Calculated properties

α-copper indium diselenide, (110) surface, d_slab = 8.2 Å
functional: HSEsol
calculated direct band gap: 1.535 eV
observed: bulk CuInSe2 (chalcopyrite, I-42d): band gap = 1.04 eV

Cd2ZnTe3 (P3m1), (11-20) surface, 9.0 Å film
functional: DFT-PBEsol
calculated direct band gap: 1.550 eV

MgSiO3 (Pnma), (001) surface, 9.7 Å film
functional: HSE06@PBE
calculated direct band gap: 5.210 eV
observed: bulk MgSiO3 (enstatite, Pbca): band gap = 8.8 eV (300 K, normal-incidence specular reflectance)

trigonal SnSi5 (P3m1, trigonal), (11-20) surface, 8.0-Å-thick slab passivated with hydrogen
functional: HSE06@PBE
calculated direct band gap: 1.788 eV

tetragonal Cs2SnBrCl5 (I4mm, tetragonal)
functional: DFT-HSE06
calculated direct band gap: 3.489 eV

2H-tin(IV) sulfide (P-3m1, trigonal), 2D sheet, 3L
functional: DFT (LDA)
calculated direct band gap: 1.556 eV
observed: bulk SnS2 (CdI2 type (C6), P-3m1): smallest direct gap = 2.88 eV (direct transition, optical absorption)

rhombohedral InBAsBi (R3m, rhombohedral), (11-20) surface, d_slab = 4.1 Å
functional: WC
calculated direct band gap: 1.045 eV

α-quartz silicon dioxide, (0001) surface, d_slab = 7.3 Å
functional: HSE06@PBE
calculated direct band gap: 5.557 eV
observed: bulk SiO2 (P42/mnm): optical gap = 8.75 eV (single crystal, 290 K, optical absorption threshold)

β-TaNO (P21/c), (001) surface, 10.3 Å film
functional: PBE0@PBE
calculated direct band gap: 3.863 eV
observed: bulk TaNO (P21/c): smallest direct gap = 2.67 eV (powder, optical)

rhombohedral CdSnTe3 (R3m, rhombohedral), (11-20) surface, d_slab = 8.7 Å
functional: DFT-PBE
calculated direct band gap: 0.919 eV

trigonal AgCuCl2 (P3m1, trigonal)
functional: PBE+D3
calculated direct band gap: 0.325 eV

monoclinic Bi2Sb2SeSTe4 (Cm, monoclinic), 2D sheet, 1-layer
functional: PBE0@PBE
calculated direct band gap: 1.974 eV

rhombohedral ordered Mg0.5Zn0.5O (R3m, rhombohedral), (11-20) surface, d_slab = 8.0 Å
functional: AM05
calculated direct band gap: 2.116 eV
observed: Mg0.5Zn0.5O (alloy, P63mc): band gap = 4.5 eV (film)

tetragonal hafnium dioxide, (100) surface, d_slab = 9.0 Å
functional: HSE06@PBE
calculated direct band gap: 4.939 eV
observed: bulk HfO2 (phase not stated): smallest direct gap = 5.9 eV

rock-salt sodium bromide (Fm-3m, cubic), (001) surface, d_slab = 11.8 Å
functional: HSE06@PBE
calculated direct band gap: 5.389 eV
observed: bulk NaBr (Fm-3m): band gap = 7.1 eV

orthorhombic tin(II) selenide (Pnma, orthorhombic), 2D sheet, 2L
functional: DFT-r2SCAN
calculated direct band gap: 1.248 eV
observed: bulk SnSe (orthorhombic (GeS-type, Pnma)): smallest direct gap = 1.07 eV (single crystal, 20 K, photoreflectance)